Calculated properties

Calculations on cubic Ag2O in Pn-3m (+1.5% uniaxial strain along [110]) with PBEsol (remark: without LO-TO splitting) yield a highest Γ-point phonon frequency of 571 cm^-1. Experiment gives unstrained Ag2O (Pn-3m) a highest zone-centre phonon of 540 cm⁻¹ (powder, 300 K, far-infrared absorption).
Calculations on GeAs₂CTe₅ in P3m1 with LDA (remark: doubtful) yield a near-Fermi-level density of states (DOS, window half-width ≈ 0.2 eV) of 0.158 states/eV per atom.
With rSCAN, we obtain for BaCaTi₂O₆ in Fm-3m (remark: doubtful) a direction-averaged hole mass mh (harmonic mean) of 1.181 m0.
With PET-OMat-S (machine-learned potential), we obtain for CoAg₂Al₅ in P-3m1 (under uniaxial strain of +1.6% in the [0001] direction) a mean atomic volume of 15.7 Å^3/atom.
With PBE, we obtain for Au₂AsPO₈ in C2 (remark: doubtful) a c-axis length of 7.825 Å.
Calculations on MgGeO₂ in P4mm (under 6 GPa pressure) with HSE06@PBE (remark: doubtful: the step to a band edge, which was taken from another method's bands, may not hold here) yield a computed band-gap energy of 2.01 eV.
Calculations on Pb₃VO₅ in I4/mcm with WC (remark: doubtful) yield a near-Fermi-level density of states (DOS, window half-width ≈ 0.4 eV) of 0.203 states/eV per atom.
With LDA, we obtain for delta-MoN in P63mc (-3.6% biaxial strain in the (0001) plane) a near-Fermi-level density of states (DOS, window half-width ≈ 0.4 eV) of 0.464 states/eV per atom.